With MACE-MPA-0 (machine-learned potential), we obtain for AuC₂U [P4/nmm] (remark: without LO-TO splitting) a highest zone-center phonon of 1257 cm-1. Calculations on Ni₂Y [Fd-3m] with PBEsol (remark: without LO-TO splitting) yield a highest zone-center phonon of 264 cm-1. With PBEsol, we obtain for As₂BiK₄SbSn₄ [I4mm] (remark: without LO-TO splitting) a highest zone-center phonon of 144 cm-1. Calculations on Sc4SeS4 [C2/m] with PET-MAD-S 1.6 (machine-learned potential) (remark: without LO-TO splitting) yield a highest zone-center phonon of 331 cm-1. With PBEsol, we obtain for AgLaNi₄ [F-43m] (remark: without LO-TO splitting) a highest zone-center phonon of 279 cm-1. Calculations on LiZnIn2 [R-3m] with HSE06 (remark: without LO-TO splitting) yield a highest zone-center phonon of 319 cm-1. Calculations on Pt₄W [I4/m] with PET-OMAD-S (machine-learned potential) (remark: without LO-TO splitting) yield a highest zone-center phonon of 179 cm-1. Calculations on CaF2-type NiSi₂ ((001)-plane biaxial strain: +1.5%) with GFN1-xTB (tight binding) (remark: without LO-TO splitting) yield a highest zone-center phonon of 230 cm-1. Calculations on CClN [R3m] with PET-MAD-S 1.6+D3(BJ) (machine-learned potential) (remark: without LO-TO splitting) yield a highest zone-center phonon of 2203 cm-1. Experimentally, CClN (Pmmn) has a highest zone-centre phonon of 2210 cm⁻¹ (polycrystal, 78 K, Raman). With SevenNet-l3i5 (machine-learned potential), we obtain for Nb₆PbS₁₆ [Amm2] (remark: without LO-TO splitting) a highest zone-center phonon of 442 cm-1. With PET-OMat-S (machine-learned potential), we obtain for Nb2CrMn3Ni6 [C2/m] (remark: without LO-TO splitting) a highest zone-center phonon of 268 cm-1. Calculations on Y3Fe2Au [P4/mmm] with PBEsol (remark: doubtful: the cell's symmetry or starting geometry may have kept it from a lower structure; without LO-TO splitting) yield a highest zone-center phonon of 200 cm-1. Calculations on AlHfNiPd [P-6m2] with SevenNet-0 (machine-learned potential) (remark: without LO-TO splitting) yield a highest zone-center phonon of 301 cm-1. With MACE-MPA-0 (machine-learned potential), we obtain for Te₃Ti [P4/mmm] (remark: without LO-TO splitting) a highest zone-center phonon of 140 cm-1. Calculations on AgC₅N₆H₃ [P2₁/c] (-1.2% uniaxial strain parallel to [001]) with r2SCAN (remark: without LO-TO splitting) yield a highest zone-center phonon of 3196 cm-1. With SevenNet-l3i5 (machine-learned potential), we obtain for Ca₂Sb₂Zn [C2/m] (remark: without LO-TO splitting) a highest zone-center phonon of 174 cm-1.